{"compound": "MgBe3Ge4S8Cl8", "space_group": "Cc, monoclinic", "method": "r2SCAN", "V/N [Å³/atom]": 24.9}
{"compound": "lanthanum oxysulfide (La2O2S)", "space_group": "Amm2, orthorhombic", "method": "r2SCAN", "V/N [Å³/atom]": 21.0, "lab value": "La2O2S (P-3m1): volume = 19.70 Å³/atom (diffraction)"}
{"compound": "Gd2W3O12", "space_group": "Pbcn", "method": "r2SCAN", "V/N [Å³/atom]": 21.8}
{"compound": "Sr2LaO3", "space_group": "I4/mmm", "method": "PBEsol", "V/N [Å³/atom]": 16.6}
{"compound": "NbAu4", "space_group": "I4/m, tetragonal", "method": "r2SCAN", "V/N [Å³/atom]": 17.5}
{"compound": "Mo2NiP3", "space_group": "P6_3/mmc, hexagonal", "method": "r2SCAN", "V/N [Å³/atom]": 13.7}
{"compound": "CsCdInSb2", "space_group": "P3m1", "method": "r2SCAN+rVV10", "V/N [Å³/atom]": 36.1}
{"compound": "rhodium phosphate (RhPO4)", "space_group": "Imma, orthorhombic", "method": "r2SCAN", "V/N [Å³/atom]": 12.2}
{"compound": "LaZrTaO6", "space_group": "P312", "method": "PBE0", "V/N [Å³/atom]": 14.4}
{"compound": "MnN", "space_group": "P63mc", "method": "r2SCAN", "V/N [Å³/atom]": 11.0}
{"compound": "Y4GaS3", "space_group": "I4/mmm, tetragonal", "method": "r2SCAN", "V/N [Å³/atom]": 22.4}
{"compound": "WNiB2", "space_group": "Pnma, orthorhombic", "method": "r2SCAN", "V/N [Å³/atom]": 9.1}
{"compound": "V3O4", "space_group": "I-43m, cubic", "method": "r2SCAN", "V/N [Å³/atom]": 10.5}
{"compound": "SrLuNiH5", "space_group": "P2_1/m, monoclinic", "method": "r2SCAN", "V/N [Å³/atom]": 10.8}
{"compound": "claudetite (arsenic trioxide)", "space_group": "P2_1/c, monoclinic", "method": "r2SCAN+D4", "V/N [Å³/atom]": 15.5, "lab value": "volume = 15.41 Å³/atom (diffraction)"}
{"compound": "Zn4GeTe5", "space_group": "P3m1", "method": "r2SCAN+rVV10", "V/N [Å³/atom]": 28.1}